Computed values

PdNi6 [Immm, #71] (+1.6% biaxial strain in the (010) plane) was studied in revPBE, where its total magnetic moment per atom equals 0.6 μ_B/atom.
Within PBEsol, Zr5Al2C3 [R-3m, #166] is found to have a density ρ of 5.598 g/cm3, a ⟨dNN⟩ of 2.425 Å, a lattice parameter along the a axis of 3.303 Å, a lattice constant c of 51.45 Å and an average first-shell bond length around the Zr site of 2.297 Å.
Within PBEsol, FeHg13 [C2/m, #12] is found to have a density ρ of 13.70 g/cm3, a ⟨dNN⟩ of 2.843 Å, a lattice parameter along the a axis of 12.59 Å, a cell parameter along the b axis of 10.48 Å, a lattice constant c of 5.394 Å and a cell angle beta (conventional cell) of 114.9 °.
Within BLYP, SnSi3 [P3m1, #156] is found to have an atomic volume of 25 Å³ per atom.
cuprite (Cu2O) (-0.75% uniaxial strain along [001]) was studied in PBE+D3(BJ), where its atomic volume equals 13 Å³ per atom. In the lab, unstrained Cu2O (Pn-3m) shows a volume of 12.96 Å³/atom (diffraction).
Within PBE, V4CP2 [P-62m, #189] (-1.5% uniaxial strain along [11-20]) is found to have a lattice parameter along the a axis of 9.529 Å, a lattice constant c of 3.173 Å, a density ρ of 5.597 g/cm3, a ⟨dNN⟩ of 2.126 Å, a minimum distance from C to its nearest neighbors of 1.999 Å and a longest C bond length in the first coordination shell of 2.097 Å. In the lab, unstrained V4CP2 (P-62m) shows a = 9.567, c = 3.166 Å (X-ray diffraction).
Within PET-OMat-S (machine-learned potential), TaNb4C5 [Amm2] is found to have an atomic volume of 12 Å³ per atom.
Within MACE-MPA-0 (machine-learned potential), KNbO3 [Pm-3m, #221] is found to have a speed of sound (longitudinal, polycrystalline) of 8.107 km s⁻¹, a transverse elastic wave velocity in the polycrystal of 4.757 km s⁻¹ and a Debye temperature (elastic) of 661.7 K.
Within PBEsol, Ag6TeSe5 [P3m1] (+1.5% uniaxial strain along [0001], other dimensions held) is found to have a theoretical bandgap energy of 0.0 eV.
Within LDA, GaB3N2P2 [Imm2, #44] (+1.6% biaxial strain in the (010) plane) is found to have an atomic volume of 14 Å³ per atom.
HfZrTiTe6 [R3] was studied in PBE+D3(BJ), where its atomic volume equals 27 Å³ per atom.
Within r2SCAN, InGa2Sb2As [P3m1, #156] (at 6 GPa) is found to have an effective mass of electrons of 0.06 mₑ.